Simulation summary

[r²SCAN] ScAlN2 (P4/nmm), at 1.5 GPa: lowest optical phonon at the zone centre (negative if imaginary) = 113.7 cm⁻¹
[PET-OMAD-S (machine-learned potential)] Al3InP3As (Pmm2, orthorhombic): volume = 22.2 Å³ per atom
[HSE] alpha-GaAgO2 (R-3m, rhombohedral), under uniaxial strain of +1.5% in the [1-100] direction: theoretical band gap = 2.04 eV; vs observed: unstrained GaAgO2 (3-layer polytype, R-3m): band gap = 2.5 eV (powder, diffuse reflectance)
[HSE] KRb3Pd2H4 (Amm2): lowest optical phonon at the zone centre (negative if imaginary) = 42.40 cm⁻¹
[GGA-PBEsol] La2NiZnC (P4/mmm): density of states within about 0.4 eV of the Fermi level = 0.813 states/eV per atom
[GGA-PBEsol] Ba3PbTa2O9 (P-3m1): volume = 15.7 Å³ per atom
[r²SCAN] potassium silver zirconium fluoride KAgZrF6 (P312, trigonal): volume = 18.4 Å³ per atom
[HSE] scandium niobium boride ScNb2B6 (P6/mmm, hexagonal): theoretical band gap = 0.00 eV
[vdW-DF2] Sr3Al intermetallic (P4/mmm, tetragonal): density of states within about 0.2 eV of the Fermi level = 1.159 states/eV per atom, mean Fermi velocity = 2.893 10⁵ m/s, Drude plasma energy (mean over directions) = 2.957 eV, Drude plasma energy (in the basal plane) = 3.060 eV, Drude plasma energy (along c) = 2.740 eV, resistivity times mean free path, ρλ (mean over directions) = 22.22 10⁻¹⁶ Ω m²
[GGA-PBEsol] Mg3BeSe2Te2 (R3m): formation energy = -0.86 eV per atom
[HSE] wurtzite CdTe (P63mc, hexagonal), (11-20)-plane biaxial strain: +1%: theoretical smallest direct gap = 1.441 eV, energy relative to the unstrained cell = 1.384 meV/atom, mean in-plane stress, positive in tension = 0.629 GPa; vs observed: CdTe (P63mc): band gap = 1.47 eV (film, UV-Vis absorption)
[HSE] MgRuAl (Pmmm) (remark: without LO-TO splitting): highest zone-center phonon = 400 cm⁻¹
[GGA-PBEsol] Mn2NiAl3 intermetallic (P4/mmm, tetragonal): density of states within about 0.2 eV of the Fermi level = 0.492 states/eV per atom, spin polarisation near the Fermi level = -31.01 %, shear modulus (Hill average) = 86.56 GPa, Young's modulus (Hill average) = 218.0 GPa, elastic constant C11 = 287.3 GPa, elastic constant C12 = 76.23 GPa
[LDA] SrAu5 (P6/mmm): volume = 20.2 Å³ per atom; vs observed: volume = 21.10 Å³/atom (diffraction)
[PET-OMAD-S (machine-learned potential)] Ta2Nb2VN5 (P3m1) (remark: without LO-TO splitting): highest zone-center phonon = 624 cm⁻¹
[HSE] TaCu3S3Se (R3m, rhombohedral), same cell size and shape as Cu3VS3Se: theoretical smallest direct gap = 3.272 eV
[r2SCAN+rVV10] calcium rhenium oxide CaRe2O8 (P-3m1, trigonal): formation energy = -2.16 eV per atom
[HSE] Y3Au2Ga intermetallic (P4/mmm, tetragonal), under uniaxial strain of +0.75% in the [100] direction: density of states within about 0.2 eV of the Fermi level = 0.437 states/eV per atom, energy relative to the unstrained cell = 0.368 meV/atom, uniaxial stress, positive in tension = 0.622 GPa
[HSE] Cs2PoI6 (I4/m, tetragonal), (001)-plane biaxial strain: +4.5%: theoretical band gap = 2.02 eV
[r²SCAN] barium platinum phosphide BaPtP2 (P2/m, monoclinic) (remark: doubtful): phonon-limited resistivity at 300 K = 64.7 μΩ cm
[LDA] InGa2Zn intermetallic (Pmmm, orthorhombic): density of states within about 0.2 eV of the Fermi level = 0.375 states/eV per atom, mean Fermi velocity = 9.965 10⁵ m/s
[HSE] lithium iodide LiI (P63/mmc, hexagonal): volume = 31.8 Å³ per atom; vs observed: LiI (Fm-3m): volume = 27.00 Å³/atom (diffraction)
[PET-OMat-S (machine-learned potential)] chalcopyrite InAgS2, (001)-plane biaxial strain: -3%: volume = 24.8 Å³ per atom; vs observed: unstrained InAgS2 (I-42d): volume = 24.16 Å³/atom (diffraction)
[r2SCAN+rVV10] TiCo2Pt intermetallic (P4/mmm, tetragonal), -2.25% biaxial strain parallel to (001), zero out-of-plane strain (remark: doubtful): density of states within about 0.2 eV of the Fermi level = 0.516 states/eV per atom, mean Fermi velocity = 3.161 10⁵ m/s, spin polarisation near the Fermi level = -89.49 %, largest spin moment on one atom = 1.341 μB, energy relative to the unstrained cell = 22.32 meV/atom, mean in-plane stress, positive in tension = -13.23 GPa